Computed values

At the GGA-PBEsol level, KLaRu2O6 [P4/mmm] (remark: doubtful) shows a net magnetic moment μ of 0.06 μB/atom.
According to r²SCAN, Nb2CN [P-6m2] (2 + 2 superlattice) has an average DOS within approximately ±0.4 eV of the Fermi level of 0.471 states/eV per atom.
According to r²SCAN, LaAg2 [P6/mmm] has an elastic tensor component C33 of 50.88 GPa, an elastic tensor component C44 of 19.81 GPa, a VRH Poisson's ratio of 0.372, a polycrystalline longitudinal sound velocity of 3.175 km/s, a shear sound speed (polycrystalline) of 1.434 km/s and a Debye characteristic temperature from elastic data of 165.3 K.
At the GGA-PBE level, CuCoNiGe2 [Pm] (superlattice with a 4 + 4 repeat) shows a ρ of 8.250 g/cm^3, a mean distance to the closest neighbouring atom of 2.431 Å, a lattice constant a of 6.755 Å, a unit-cell parameter b of 3.874 Å, a lattice parameter c of 10.04 Å and a ∠(a, c) of the conventional cell of 90.14 °.
According to PET-MAD-S 1.6 (machine-learned potential), Cd4S2TeSe [Pm] (2 + 2 superlattice) has a cell volume per atom of 28.5 Å^3/atom.
According to r²SCAN, a two-dimensional crystal of GaSe (bilayer, 180° twist, Se above a hollow site) has a calculated bandgap energy of 1.90 eV.
At the rigid-ion Morse (force field) level, MgZnSi2O6 [Cm] (superlattice with a 1 + 1 repeat) (remark: doubtful: it relaxed to a cell whose proportions differ from the given one's by over 8%) shows a cell volume per atom of 10.8 Å^3/atom.
At the GGA-PBE level, Al2MnNi [P4/mmm] shows an enthalpy of formation of -0.48 eV/atom.
At the GGA-PBE level, a two-dimensional crystal of ZrS2 shows an ionization energy of 6.35 eV.
At the PBE0 level, In3As2P [P3m1] shows a calculated bandgap energy of 1.38 eV. Experiment gives In3As2P (alloy, F-43m) a band gap of 0.7 eV (0 K, transmission edge and photoluminescence).
According to GGA-PBEsol, Co3Ni3N2 [P312] (2 + 2 superlattice) has a net magnetic moment μ of 0.28 μB/atom.
At the PET-MAD-S 1.6 (machine-learned potential) level, AlInGaP2As [Pmm2] (superlattice with a 1 + 1 repeat) shows an enthalpy of formation of -0.51 eV/atom.
According to GGA-PBEsol, wurtzite AlAs [P63mc] has a ρ of 3.692 g/cm^3, a lattice constant a of 4.008 Å, a lattice parameter c of 6.588 Å and an average nearest-neighbor distance around Al (CN = 4) of 2.460 Å. In the lab, AlAs (phase not stated) shows a density of 3760 kg/m³ (4 K).
At the vdW-DF-cx level, a two-dimensional crystal of WSSe (180°-twisted bilayer, S-on-Se stacking) (remark: doubtful) shows an ionization energy of 4.64 eV.
According to RPBE, PdRuFe4 [Cmmm] (1 + 1 superlattice) has an average DOS within approximately ±0.4 eV of the Fermi level of 0.919 states/eV per atom, a spin polarization around the Fermi energy of -17.23 % and a maximum atom-resolved spin moment of 2.806 Bohr magnetons.
According to WC, alpha-ZrSi [Pnma] (remark: doubtful: the average over energy may be far from the value at the Fermi level itself, and can even change the other way) has an average DOS within approximately ±0.4 eV of the Fermi level of 0.312 states/eV per atom.
According to HSE06@PBE, a sheet of GeBi2Te4 has an electron affinity of 3.99 eV.
At the SCAN level, Mg2Cu4SnSi [P-6m2] (superlattice with a 1 + 1 repeat) shows an average DOS within approximately ±0.4 eV of the Fermi level of 0.218 states/eV per atom.
At the r2SCAN+rVV10 level, TaWN [R3m] (superlattice with a 1 + 1 repeat) shows a cell volume per atom of 12.7 Å^3/atom.
According to GGA-PBEsol, LaYLuAlO6 [R3] (superlattice with a 1 + 1 repeat) has a cell volume per atom of 13.2 Å^3/atom.
According to GGA-PBEsol, MgCdZn2S4 [P3m1] (2 + 2 superlattice) has an enthalpy of formation of -0.91 eV/atom.
At the optB88-vdW level, ordered Ba1.5Sr0.5Sb [Immm] shows an enthalpy of formation of -0.95 eV/atom.
According to GGA-PBE, AlGaP2 [P3m1] (1 + 1 superlattice) has a ρ of 3.156 g/cm^3, a mean distance to the closest neighbouring atom of 2.381 Å, a lattice constant a of 3.884 Å, a lattice parameter c of 6.389 Å, an average nearest-neighbor distance around Al (CN = 4) of 2.381 Å and an average nearest-neighbor distance around Ga (CN = 4) of 2.387 Å.
At the r2SCAN+rVV10 level, Sn4SSeTe2 [Pm] shows an enthalpy of formation of -0.37 eV/atom.